DFT results

Formula	Space group	expt.	Method	Bulk modulus K [GPa]
Y2RhAl4Ge2	I4/mmm	-	r2SCAN	98
CaMg2Au2Al2	R-3m	-	r2SCAN	64
FePS3	C2/m	bulk modulus = 61.1 GPa (low-pressure layered honeycomb phase, monoclinic, synchrotron powder XRD)	r2SCAN+rVV10	37
In2VO5	Pna21	-	r2SCAN+U	185
MnPd7	Fm-3m	-	r2SCAN	175
Sr2Mg15Zn2	R-3m	-	r2SCAN	35
Sc2Ir2Ga3Ge	Cm	-	r2SCAN	135
Y3IrO7	P21/m	-	r2SCAN	156
Mg2InVN4	Pmn21	-	r2SCAN	143
C21H28Cl6O3	P1	-	r2SCAN+rVV10	12
Hf2NiAl3	R-3m	-	r2SCAN	140
La5Cu2Au3Al15	I4mm	-	r2SCAN	89
Y3CoGa3Sn2	P-62m	-	r2SCAN	71
Sc8C3O4N	R-3m	-	r2SCAN	181
Sc6As5P	C2/m	-	r2SCAN	93
Ba2GeSb4S10	P42/mbc	-	r2SCAN+rVV10	26
AgSnIrS3	Cmcm	-	r2SCAN	79
K2SnO2	P212121	-	r2SCAN	25
Cu2GaAlO4	P-3m1	-	r2SCAN	182
AgBiP2S6	P-1	-	r2SCAN+rVV10	29
La2Mg17	P63/mmc	-	r2SCAN	40
Pt3Si	Pnma	-	r2SCAN	221
MgTiNiIr	F-43m	-	r2SCAN	168
La3ZrAl8	R3m	-	r2SCAN	79